Simulation summary

GGA-PBEsol gives UMnO$_{4}$ [Imma, No. 74] a cell length a of 6.591 Å, a b of 6.882 Å and a cell length c of 6.483 Å. Experimentally, it has a = 6.645, b = 6.983, c = 6.749 Å (on the paper's own axes). GGA-PBEsol gives a (110)-oriented ordered Hf$_{0.75}$Zr$_{0.25}$C surface [P4/mmm, No. 123] (film thickness 9.2 Å) a specific surface energy of 1.96 J/m2. PBEsol+DMFT gives a $\mathrm{P_{As}}$ center in Ni$_{5}$SiAs [P4/mmm, No. 123] (substitution level 1/4) a largest long-lived d-shell local moment in the paramagnetic state of 0.061 μ_B and a largest instantaneous d-shell moment m$_{inst}$ of 0.997 μ_B. MACE-MPA-0+D3(BJ) (machine-learned potential) predicts that HfSn$_{2}$SiO$_{8}$ [Immm, No. 71] has an atomic volume of 11.3 Å^3/atom. HSE06 hybrid DFT predicts that the (11-20) surface of CaYPt4In2 [P-6m2] (9.1 Å film) has a density of states within about 0.2 eV of the Fermi energy of 0.360 states/eV per atom. r2SCAN+SOC gives the (010) surface of Pd3AgTe [P21/m] (9.4 Å film) (remark: doubtful: it includes the strain energy of another functional's geometry) a specific surface energy of 0.79 J/m2. MS-PBEl gives a (010)-oriented Sc$_{3}$As$_{2}$S surface [Immm, No. 71] (film thickness 10.7 Å) (remark: doubtful: it includes the strain energy of another functional's geometry) a specific surface energy of 0.56 J/m2. GGA-PBEsol gives the (11-20) surface of Mg2InN [R-3m] (4.8 Å film) a density of states within about 0.2 eV of the Fermi energy of 0.342 states/eV per atom. HSE06 hybrid DFT predicts that a (110)-oriented ordered Zr$_{2.5}$Ti$_{0.5}$Zn$_{2}$ surface [P4/mmm, No. 123] (film thickness 9.2 Å) (remark: doubtful: it includes the strain energy of another functional's geometry) has a specific surface energy of 1.75 J/m2. r2SCAN+D3(BJ)-ATM predicts that a (010)-oriented Rb$_{4}$Hg$_{2}$O surface [C2/m, No. 12] (film thickness 6.3 Å) has a specific surface energy of 0.28 J/m2. HSE06 hybrid DFT predicts that a neutral F vacancy in AgF [P63/mmc] (36-atom cell, F-rich) (remark: doubtful: it includes the strain energy of another functional's geometry) has a formation enthalpy of 2.78 eV. r2SCAN+SOC gives a $\mathrm{Cd_{In}}$ center (site 4 of 4) in Ca$_{2}$LaIn$_{9}$ [P4/mmm, No. 123] (substitution level 1/18) a density of states within about 0.4 eV of the Fermi energy of 0.461 states/eV per atom. PBEsol+SOC gives a (100)-oriented Pt$_{4}$Ni$_{3}$Sn surface [I4/mmm, No. 139] (film thickness 3.9 Å) a density of states within about 0.2 eV of the Fermi energy of 1.455 states/eV per atom, a maximum spin magnetic moment on a single atom of 0.658 μ_B and a magnitude of the largest atomic orbital magnetic moment of 0.068 μ_B. GGA-PBEsol predicts that a $\mathrm{Hf_{Ta}}$ center in TaNbCo$_{3}$Cu [R3m, No. 160] (substitution level 1/4) has a substitution energy of -0.51 eV. r2SCAN+D3(BJ) predicts that a neutral S-on-Se antisite (next to 3 Pt) in Sn3PtS6Se2 [P3m1] (36-atom cell) has an average outward displacement of the defect's nearest neighbors of -0.038 Å and a max. displacement of host atoms of 0.047 Å. r2SCAN meta-GGA predicts that the (10-10) surface of In2GaN3 [P-3m1] (11.1 Å film) has a specific surface energy of 2.09 J/m2.